First-principles data

orthorhombic Sc2Zr(001) surface in Cmcm
functional: r2SCAN
E_surf: 1.4 J/m²

monoclinic CoMn3N4 in C2/m
functional: r2SCAN, harmonic
minimum optical phonon frequency at q = 0 (r2SCAN, imaginary given as negative): 177 cm⁻¹
r2SCAN maximum zone-center phonon frequency without the nonanalytic correction: 466 cm⁻¹
lowest cell-doubling phonon frequency (r2SCAN, negative if imaginary): 128 cm⁻¹
r²SCAN minimum phonon frequency (negative if imaginary, otherwise set to 0): 0 cm⁻¹
r²SCAN maximum phonon frequency ω_max: 531 cm⁻¹
phonon DOS centroid (r2SCAN): 321 cm⁻¹

orthorhombic GeAsP in Pbam
functional: HSE06
cell volume per atom: 24 Å³/atom

orthorhombic SnONH in Pnma
functional: HSE06+D3
magnetic moment: 0.0 μB/atom

cubic Ti8N7 in Fm-3m
functional: isotropic Eliashberg theory in PBEsol
Tc (isotropic Migdal–Eliashberg): 18.0 K

rhombohedral Hf4Ta2C5 in R-3m
functional: r2SCAN+D4
D_calc: 13.40 g cm⁻³
energy above the lowest-energy combination of other phases: 6 meV atom⁻¹
DOS(EF): 0.19 per eV per atom

orthorhombic GdTiMoO6 in Pmc21
functional: r2SCAN+U
formation enthalpy: -3.0 eV atom⁻¹

orthorhombic SrInSn4 in Cmmm
functional: PBEsol
D_calc: 6.78 g cm⁻³
energy above the lowest-energy combination of other phases: 93 meV atom⁻¹
DOS(EF): 0.51 per eV per atom

CaFe2O4-type strontium yttrium oxide
functional: HSE06
calculated bandgap: 5.3 eV
measured: band gap 6.1 eV (vacuum-ultraviolet reflectance)

cubic Y6Al2O(100) surface in Fm-3m
functional: PBEsol
E_surf: 1.1 J/m²

La3Al in Pm-3m
functional: anisotropic Eliashberg theory in PBEsol
Tc (aniso. Eliashberg): 10.5 K
measured: superconducting temperature 6.06 K (roughly, by heat capacity, on a single crystal)

hexagonal LaTiRuO6 in P6322, temperature: 300
functional: r2SCAN+U
remark: without scattering by spins
largest principal value of the r2SCAN+U BTE lattice thermal conductivity tensor at room temperature: 5.82 W/m·K
κl,avg (300 K, isotopically pure, BTE, r²SCAN+U): 5.77 W/m·K
a-axis lattice thermal conductivity κ_lat at room temperature (r2SCAN+U, phonon BTE): 5.82 W/m·K
b-axis κL at room temperature from the phonon BTE with r2SCAN+U: 5.82 W/m·K
κph ∥ c (300 K, BTE, r2SCAN with Hubbard U): 5.59 W/m·K